DFT results

We ran DFT-r2SCAN on tetragonal Ta2Mo3 [I4/mmm, tetragonal] and found that its volume is 16 Å³ per atom.
In experiments on Sr2CaWO6 (P21/c), the volume is 13.84 Å³/atom (293 K, diffraction). When tetragonal Sr2CaWO6 [I4/m, tetragonal] is calculated with DFT-r2SCAN, the volume is 14 Å³ per atom.
In experiments on TaMn2 (P63/mmc), the volume is 13.26 Å³/atom (diffraction). When TaMn2 [P63/mmc] is calculated with DFT-PBEsol, the volume is 13 Å³ per atom.
When orthorhombic Y2FeC2 [Pnma, orthorhombic] is calculated with r2SCAN+rVV10, the volume is 15 Å³ per atom.
We ran DFT-r2SCAN on rhombohedral Sc2BiTe [R-3m, rhombohedral] and found that its volume is 26 Å³ per atom.
When cubic TbPt4Ag [F-43m, cubic] is calculated with DFT-r2SCAN, the volume is 18 Å³ per atom.
We ran r2SCAN+rVV10 on orthorhombic Ba4Ti3O10 [Cmce, orthorhombic] and found that its volume is 15 Å³ per atom.
We ran HSE06+D3 on triclinic ordered As2Se0.75S2.25 [P-1, triclinic] and found that its volume is 21 Å³ per atom.